Computed values

Task: estimate the MACE-MPA-0 (machine-learned potential) result for Ba3Ga2GeSi (C2/c).
Answer: volume 30.9 Å³/atom

Q: What does PET-MAD-S 1.6 (machine-learned potential) give for Ta6Ru7 (R-3m)?
A: The volume is 15.9 Å³/atom.

Task: estimate the r2SCAN result for In4Ga2SbP5 (C2/m, monoclinic).
Answer: volume 20.6 Å³/atom

Task: estimate the rev-vdW-DF2 result for NbPt2S3Te3 (Cm, monoclinic).
Answer: volume 23.5 Å³/atom

Q: What does HSE06 give for MnCuO2 (I4_122, tetragonal)?
A: The volume is 11.7 Å³/atom.
In the lab, MnCuO2 (C2/m) shows a volume of 11.38 Å³/atom (diffraction).

Q: What does SevenNet-0 (machine-learned potential) give for Zr4TaC4 (I4/m, tetragonal)?
A: The volume is 14.2 Å³/atom.

Q: What does PBEsol give for Mg2Co3O8 (C2/m, monoclinic)?
A: The volume is 9.6 Å³/atom.

Q: What does r2SCAN give for Ru3CuAl8 (C2/m, monoclinic)?
A: The volume is 13.8 Å³/atom.

Task: estimate the HSE06 result for Ni3Cu5 (Cmmm).
Answer: volume 11.3 Å³/atom

Task: estimate the PBEsol result for AgSn4 (P4/nbm, tetragonal).
Answer: volume 25.0 Å³/atom

Task: estimate the r2SCAN result for Y3ScAg2 (P4/mmm, tetragonal).
Answer: volume 25.6 Å³/atom

Task: estimate the PBEsol result for MnFe2Ni (R-3m) (remark: doubtful).
Answer: volume 10.3 Å³/atom

Q: What does HSE06 give for Ta4MnNb5Ni2 (C2/m, monoclinic)?
A: The volume is 16.3 Å³/atom.

Q: What does EAM (force field) give for CoAgAl2 (Fm-3m, cubic)?
A: The volume is 15.8 Å³/atom.

Q: What does r2SCAN give for ScPdGa (P-62m)?
A: The volume is 17.2 Å³/atom.

Task: estimate the PBEsol result for Ba2YTaO6 (I4/m, tetragonal).
Answer: volume 14.8 Å³/atom

Q: What does PET-OMAD-S (machine-learned potential) give for In4HgTe3 (P2/c, monoclinic)?
A: The volume is 28.6 Å³/atom.

Task: estimate the r2SCAN result for TaW5Mo (Fmm2).
Answer: volume 16.1 Å³/atom

Q: What does PBEsol give for Cd4ZnSSe4 (Imm2)?
A: The volume is 26.3 Å³/atom.

Task: estimate the PBEsol result for Pt2Cu4Al (Cm, monoclinic).
Answer: volume 13.1 Å³/atom

Q: What does MACE-MPA-0 (machine-learned potential) give for Zr5NO2 (C2/c)?
A: The volume is 15.2 Å³/atom.

Q: What does MACE-MPA-0 (machine-learned potential) give for NbAu2 (P6/mmm, hexagonal)?
A: The volume is 17.5 Å³/atom.
Experimentally, NbAu2 (P6/mmm) has a volume of 16.69 Å³/atom (diffraction).

Q: What does PBEsol give for Fe6CoNi5Pt2 (Amm2)?
A: The volume is 11.6 Å³/atom.

Task: estimate the r2SCAN result for Sr2Cu2O3 (C2/m, monoclinic).
Answer: volume 18.3 Å³/atom

Q: What does PBEsol give for GaAl4P2Sb2As (C2, monoclinic)?
A: The volume is 24.1 Å³/atom.

Task: estimate the PET-OMat-S (machine-learned potential) result for Co2AgCu2Al5 (Cm).
Answer: volume 14.1 Å³/atom

Task: estimate the PET-OMAD-S+D3(BJ) (machine-learned potential) result for K2ScSbTe4 (P2/m, monoclinic).
Answer: volume 31.2 Å³/atom

Q: What does PET-OMat-S (machine-learned potential) give for CsScS2 (R3m, rhombohedral)?
A: The volume is 26.3 Å³/atom.

Q: What does r2SCAN give for InGa4P4Sb (Imm2, orthorhombic)?
A: The volume is 22.7 Å³/atom.

Q: What does PET-OMat-S (machine-learned potential) give for Pb4SSe2Te (R3m)?
A: The volume is 30.5 Å³/atom.

Q: What does r2SCAN give for Al5GaP4As2 (Cm, monoclinic)?
A: The volume is 21.2 Å³/atom.

Task: estimate the rigid-ion Morse (force field) result for GeSiO4 (P-421m).
Answer: volume 8.9 Å³/atom